Calculated properties

formula  space group  system  method  theoretical minimum direct band gap [eV]  measured
AgAlO2  No. 194  -  GW (G₀W₀@LDA)  4.190  -
InWN3  R3c  -  HSE  2.987  -
zinc-blende MgTe  -  ε = +2% along [110], all other strain components zero  TASK  4.645  unstrained MgTe (F-43m): band gap 3.5 eV (quoted in the Experimental column of Table 1)
NaAsSe2  No. 166  -  rMGGAC  1.848  NaAsSe2 (Pc): band gap 1.75 eV (powder, optical absorption edge)
CsKH2Br4  No. 97  in the unit cell of CsKH2Cl4  HSE  5.726  -
CdAlSbSe  No. 160  -  M06-2X  3.331  -
Cd3Mg2SeTe4  No. 119  P = 1 GPa  M06-SX  2.078  -
AlB3N4  No. 115  -  HSE  4.913  -
Na3In2GaO6  No. 12  in the unit cell of Ag3In2GaO6  LDA  0.982  -
RbKLi2Se2  No. 99  +3% biaxial strain parallel to (110), zero out-of-plane strain  DD-RSH-CAM  4.141  -
ordered Mg0.75Zn0.25O  No. 221  +2% biaxial strain parallel to (001), zero out-of-plane strain  HSE  4.780  -
ordered BaSe0.25Te0.75  No. 47  -0.8% (001) biaxial strain  r2SCANh  2.453  -